## GaCuLi2As2 (R3m, No. 160), at 10 gigapascals
DFT (PBEsol) results
lattice constant a: 3.967 Å
lattice constant c: 19.43 Å
density: 5.586 g/cm³
mean distance to the nearest neighbour: 2.357 Å
mean distance from the Ga site to its 10 nearest neighbours: 2.714 Å

## TaSSe (P-3m1), P-3m1 order with 10% unlike pairs
r2SCAN meta-GGA results
remark: doubtful
density of states within about 0.4 eV of the Fermi level: 0.612 states/eV per atom

## ordered Si0.75Ge0.25O2 (R-3, No. 148), (0001) in-plane biaxial strain of +1.5%
DFT (PBEsol) results
strain normal to the (0001) plane: -1.184 %

## Co2Ag2O3 (P2_1/c, No. 14)
PBE+U results
lattice constant a: 6.176 Å
lattice constant b: 6.065 Å
lattice constant c: 5.614 Å
β of the conventional cell: 115.9 °

## ordered AlSb0.5As0.5 (P-4m2, No. 115), same cell size and shape as Ga2SbAs
DFT-LDA results
mean distance to the nearest neighbour: 2.517 Å
mean distance from the Al site to its 4 nearest neighbours: 2.529 Å

## gallium antimonide (F-43m, No. 216), same cell size and shape as InSb
MACE-MPA-0+D3(BJ) (machine-learned potential) results
remark: without LO-TO splitting
highest zone-center phonon frequency: 163 cm⁻¹
experiment: unstrained GaSb (zinc blende, F-43m): highest zone-centre phonon 225.6 cm⁻¹ (Raman scattering)

## Dy2Co2In3 (Pnma)
DFT (PBE) results
volume: 20.6 Å³ per atom

## In4AsN3 (P-43m, No. 215), under uniaxial strain of +2.25% in the [111] direction
SCAN results
volume: 18.4 Å³ per atom

## ordered Cd0.5Zn0.5Te (R3m, No. 160), under uniaxial strain of +2% in the [11-20] direction, other dimensions fixed
DFT (PBE) results
hole mass (harmonic mean over directions): 0.149 m_e
energy relative to the unstrained cell: 2.175 meV/atom
uniaxial stress, positive in tension: 1.192 GPa

## AlWN2 (P6_3/mmc, No. 194)
DFT (PBE) results
volume: 9.5 Å³ per atom

## Al2Mo3Ti3C4 (P-3m1, No. 164), at 12 gigapascals
DFT (PBEsol) results
remark: doubtful: the average over energy may be far from the value at the Fermi level itself, and can even change the other way
density of states within about 0.4 eV of the Fermi level: 0.419 states/eV per atom

## HgMg2PAs (P3m1, No. 156)
DFT (PBE) results
density: 5.522 g/cm³
mean distance to the nearest neighbour: 2.701 Å
lattice constant a: 4.233 Å
lattice constant c: 6.881 Å
mean distance from the Hg site to its 4 nearest neighbours: 2.716 Å

## TaVCSn (Pmm2, No. 25)
DFT (PBE) results
density: 8.614 g/cm³
mean distance to the nearest neighbour: 2.186 Å
lattice constant a: 3.004 Å
lattice constant b: 3.112 Å
lattice constant c: 7.477 Å
mean distance from the Ta site to its 2 nearest neighbours: 2.722 Å

## ordered Mg0.5Zn0.5O (P3m1, No. 156)
DFT (PBEsol) results
lattice constant a: 3.263 Å
lattice constant c: 15.44 Å
density: 4.258 g/cm³
mean distance to the nearest neighbour: 1.973 Å

## BiNa2PO6 (R-3, No. 148)
DFT (PBE) results
volume: 11.2 Å³ per atom

## Co7Ta4Ge6 (Im-3m, No. 229)
PBE+rVV10L results
density of states within about 0.4 eV of the Fermi level: 0.787 states/eV per atom
spin polarisation near the Fermi level: 16.04 %
largest spin moment on one atom: 0.640 μB

## GaAlAu2Se2Te2, free-standing 2D crystal
DFT (PBEsol) results
remark: doubtful
ionization potential: 5.58 eV

## ordered Mg0.5Cd0.5S (R-3m, No. 166), under uniaxial strain of -2.4% in the [11-20] direction, other dimensions fixed
PBE+D4 results
hole mass (harmonic mean over directions): 0.705 m_e
energy relative to the unstrained cell: 4.881 meV/atom
uniaxial stress, positive in tension: -3.626 GPa

## L12 Pt3Y
PW91 results
density of states within about 0.2 eV of the Fermi level: 0.688 states/eV per atom
mean Fermi velocity: 4.009 10⁵ m/s
shear modulus (Hill average): 70.83 GPa
Young's modulus (Hill average): 186.5 GPa
elastic constant C11: 238.8 GPa
elastic constant C12: 135.0 GPa

## zinc-blende aluminum arsenide, (110) in-plane biaxial strain of +1.6%
PBE0@PBE results
calculated smallest direct gap: 3.111 eV
experiment: unstrained AlAs (F-43m): smallest direct gap 3.1 eV (0 K, at zone centre)

## ZnCaAsI (Pmm2, No. 25)
TASK results
remark: doubtful
hole mass (harmonic mean over directions): 1.808 m_e

## NbPdSi2 (Pmma)
DFT (PBEsol) results
volume: 14.7 Å³ per atom

## BiI3, sheet
DFT (PBE) results
electron affinity: 4.02 eV

## ScTaC2 (P63/mmc), +1% biaxial strain in the (11-20) plane, other dimensions held
DFT (PBE) results
density of states within about 0.2 eV of the Fermi level: 0.161 states/eV per atom
energy relative to the unstrained cell: 3.829 meV/atom
mean in-plane stress, positive in tension: 5.246 GPa